Calculated properties

Ag<sub>2</sub>Al in I4/mmm, no. 139 was studied in WC, where its density of states within about 0.2 eV of the Fermi level equals 0.225 states/eV per atom and its mean Fermi velocity equals 11.82 10⁵ m/s.

Hf<sub>5</sub>PbSe<sub>8</sub> in C2/m, no. 12 (-2% isotropic strain within the (100) plane) was studied in r²SCAN+rVV10, where its longest distance from Se to its first shell of neighbours equals 3.117 Å and its strain normal to the (100) plane equals 1.458 %.

BiO<sub>2</sub> in I4<sub>1</sub>/amd, no. 141 was studied in LDA (remark: doubtful: it includes the strain energy of another functional's geometry), where its energy relative to the C2/c structure equals 111.8 meV/atom.

Within PBEsol, C4H10F4GeS2 in P21/c is found to have a computed band gap of 4.43 eV.

Fe2Au6Li in C2/m was studied in PBEsol, where its density of states within about 0.2 eV of the Fermi level equals 0.744 states/eV per atom, its spin polarisation near the Fermi level equals -64.52 % and its largest spin moment on one atom equals 3.042 μB.

epsilon-Bi<sub>2</sub>O<sub>3</sub> in Pccn, no. 56 (-3.6% isotropic strain within the (001) plane) was studied in HSE06, where its computed smallest direct gap equals 2.959 eV. In experiments on unstrained Bi2O3 (β, tetragonal, P-421c), the band gap is 2.58 eV.

Within HSE06, Ba<sub>2</sub>MnMoO<sub>6</sub> in P4/mmm, no. 123 is found to have a density of states within about 0.2 eV of the Fermi level of 0.087 states/eV per atom and a largest spin moment on one atom of 3.845 μB. When Ba2MnMoO6 (Fm-3m) is measured, the ordered moment is 3.87 μB (for Mn, in a non-collinear model, at 1.5 K, by neutron diffraction, on a powder).

Within TASK, AsOF in Cc, no. 9 is found to have a hole mass (harmonic mean over directions) of 1.788 m_e.

FeNi<sub>5</sub> in Cmmm, no. 65 was studied in r²SCAN+rVV10, where its magnetic moment equals 1.08 μB per atom.

Within HSE06, YOF in P6<sub>3</sub>/mmc, no. 194 is found to have a formation energy of -3.85 eV per atom. Experiment gives YOF (R-3m) a formation enthalpy of -1235 kJ/mol (powder, 298 K, oxide melt drop solution calorimetry).

Within PBEsol, SnTe in Pnma, no. 62 is found to have a median energy of the optical transitions of 1.561 eV and an energy relative to the NiAs type structure of -38.09 meV/atom.

MgSn<sub>2</sub>S<sub>2</sub>Se in I4mm, no. 107 (using the MgPb<sub>2</sub>S<sub>2</sub>Se cell parameters) was studied in PBEsol, where its computed band gap equals 0.16 eV.